Simulation summary

DFT-r2SCAN gives Co2 Cu1 Ge3 (#14) a volume of 13.5 Å³/atom.
DFT-r2SCAN gives Ca1 Co1 Cr1 Se6 W1 (#1) a volume of 22.1 Å³/atom.
r2SCAN+U gives Cs3 F1 Fe1 I5 (#7) a volume of 44.1 Å³/atom.
DFT-r2SCAN gives A15 Nb3Si (non-spin-polarized) a volume of 16.6 Å³/atom. In the lab, Nb3Si (Pm-3m) shows a volume of 18.79 Å³/atom (diffraction).
r2SCAN+rVV10 predicts that Ga1 Sb1 Sn2 (#25) has a volume of 31.7 Å³/atom.
r2SCAN+rVV10 gives La2 N2 S2 Si1 (#15) a volume of 20.2 Å³/atom.
DFT-r2SCAN predicts that indium vanadate (InVO4) (#12) has a volume of 12.5 Å³/atom. Experiment gives InVO4 (Cmcm) a volume of 13.53 Å³/atom (diffraction).
DFT-r2SCAN predicts that Fe1 Ga1 In1 N4 Y1 (#160) has a volume of 13.4 Å³/atom.
DFT-r2SCAN gives tellurium dioxide (TeO2) (#60) a volume of 17.8 Å³/atom. As measured, TeO2 (P41212) has a volume of 14.70 Å³/atom (diffraction).
DFT-r2SCAN predicts that C2 Pa2 Zn1 (#139) has a volume of 16.2 Å³/atom.
r2SCAN+rVV10 predicts that Bi1 O6 Pt1 Ti1 (#149) has a volume of 11.6 Å³/atom.
DFT-PBEsol predicts that Co1 Pd3 S4 (#84) has a volume of 16.1 Å³/atom.
DFT-r2SCAN predicts that He1 K2 Po4 Rb2 Zr1 (#142) (non-spin-polarized) has a volume of 43.0 Å³/atom.
DFT-r2SCAN predicts that Ti3Nb2Mn6Sn (P-3m1) has a volume of 15.4 Å³/atom.
rev-vdW-DF2 predicts that Cl3 Li1 S1 Ti1 (#10) has a volume of 20.6 Å³/atom.
r2SCAN+rVV10 gives Ni3 P5 W1 (#31) a volume of 13.2 Å³/atom.